Calculated properties

Compound  Symmetry  Case  Theory  Remark  Result  measured
Nb4KSb5O18  #8  -  r2SCAN+rVV10  -  volume per atom 13.9 A^3/atom  -
Ca3MoO6  R-3  -  hybrid DFT (HSE06)  -  volume per atom 13.8 A^3/atom  -
NaYP2O7  P21/m  -  DFT (r2SCAN)  -  mass density 2.92 g/cm^3; energy relative to competing phases 31 meV/atom; cohesive energy (E_coh) 5.76 eV/atom  -
Zr2SrBaO6  #65  -  DFT (r2SCAN)  -  formation energy per atom -3.58 eV/atom  -
Ir2Co13  #2  double counting: fixed, kelvin: 300  r2SCAN+DMFT at 300 K with a fixed double counting  -  DMFT magnetic-ion character of the band-edge states (lesser of the two edge values, 0 if there is no gap or a broad band defines it) 0.00 %  -
InTlAc2  #225  -  DFT (r2SCAN)  -  mass density 9.19 g/cm^3; energy relative to competing phases 45 meV/atom; cohesive energy (E_coh) 3.40 eV/atom; N(EF) 0.66 per eV per atom  -
WTa  #227  N in an interstitial position (N_i)  DFT (r2SCAN)  sensitive to the k-mesh  binding energy of an extra nitrogen atom to the host lattice 1.34 eV  -
Cu3PSe2S2  #31  Sc-on-Cu substitution (ScCu)  r2SCAN, against HSE06's band edges  -  donor energy level below the bottom of the conduction band 1.02 eV; EA − EV 1.25 eV; ionisation energy of the defect's deepest level with respect to the closer band edge 0.55 eV  -
Sc3InS  Pnma  -  r2SCAN+rVV10  -  bulk elastic modulus 78 GPa  -
Tl2Se2S  #36  -  r2SCAN+rVV10  -  mass density 7.03 g/cm^3; cohesive energy (E_coh) 2.88 eV/atom  -
In4GeS4  Pa-3  Cd on In's site  r2SCAN, against HSE06's band edges  -  donor energy level below the bottom of the conduction band 1.47 eV; ionisation energy of the defect's deepest level with respect to the closer band edge 0.70 eV; EA − EV 0.70 eV; classical energy barrier to non-radiative capture at the defect 0.64 eV; peak position of the acceptor luminescence band 0.96 eV  -
Co9Lu2Ca  #166  -  DFT (r2SCAN)  -  volume per atom 14.3 A^3/atom  -
AuBaSb  #194  -  DFT (r2SCAN)  -  formation energy per atom -1.08 eV/atom  -
moganite-type aluminum phosphate  -  F in an interstitial position (F_i)  r2SCAN, against HSE06's band edges  -  EA − EV 2.62 eV; ionisation energy of the defect's deepest level with respect to the closer band edge 2.62 eV  -
BiSnK2  #57  -  r2SCAN+rVV10  -  formation energy per atom -0.46 eV/atom  -
Sr8PtSi2O14  C2  -  hybrid DFT (HSE06)  -  electron complexity factor (HSE06) 2.7; HSE06 electron effective mass along the lightest direction 1.10 m_e; minimum vertical separation between the two lowest conduction bands near the CBM (HSE06) 0.65 eV; assured electron complexity factor (HSE06) 2.1; assured electron density-of-states effective mass (HSE06) 4.36 m_e; smallest HSE06 direct gap between the first and second conduction bands near the band edge (up to 5 eV) 0.65 eV  -
GaIn3O6  #148  -  DFT (r2SCAN)  -  total magnetic moment per atom 0.00 μB per atom  -
In2CdGeN4  #121  -  DD-RSH-CAM with spin-orbit coupling  -  calculated Eg 1.21 eV  -
Al26ScP27  #216  -  B3LYP  -  formation energy per atom -0.96 eV/atom  -
trigonal barium disilicide  -  -  DFT (r2SCAN)  -  volume per atom 25.5 A^3/atom  volume = 25.20 Å³/atom (diffraction)
Sn2GaNb5(411) surface  #140  -  r2SCAN+rVV10  -  work function Φ 4.23 eV  -
GaY6S5(10-1) surface  #12  -  r2SCAN+rVV10  -  work function Φ 2.75 eV  -
RuFeEr  #74  -  DFT (r2SCAN)  -  modulus of rigidity (G) 45 GPa; Young's modulus 123 GPa  -
lanthanum oxysulfate (La2O2(SO4))  #15  -  hybrid DFT (HSE06)  -  total magnetic moment per atom 0.00 μB per atom  -